[PET-OMAD-S (machine-learned potential)] Cs2Sr2PAs (P4mm), -2.25% biaxial strain parallel to (001): mean atomic volume = 38 A^3/atom
[rev-vdW-DF2] vanadium diselenide (R3m), at a pressure of 0.5 GPa: mean atomic volume = 20 A^3/atom
[DFT (PBEsol)] Mo2Ni (I4/mcm): mean atomic volume = 14 A^3/atom
[DFT (PBEsol)] Sn3Ga (Pm-3m): mean atomic volume = 25 A^3/atom
[PET-OMat-S+D3(BJ) (machine-learned potential)] Ti3Pt2NiGe3 (P3m1): mean atomic volume = 16 A^3/atom
[HSE06 hybrid DFT] Na2MgZrSeS3 (C2/m), C2/m order with 44% unlike pairs: mean atomic volume = 21 A^3/atom
[HISS] CaTiF5 (C2/c): mean atomic volume = 15 A^3/atom; vs observed: volume = 14.94 Å³/atom (293 K, diffraction)
[r2SCAN meta-GGA] KRb5Ag2Br4 (C2/m), -0.75% axial strain in the [100] direction: mean atomic volume = 42 A^3/atom
[GAM] In3Ga4Sb3As4 (R3m): mean atomic volume = 30 A^3/atom
[r2SCAN meta-GGA] Zn2Si2AsP2Sb (P1): mean atomic volume = 21 A^3/atom
[MACE-MPA-0 (machine-learned potential)] BaBi2 (C2/m): mean atomic volume = 40 A^3/atom
[DFT (PBEsol)] Mg2V3O8 (C2/m): mean atomic volume = 10 A^3/atom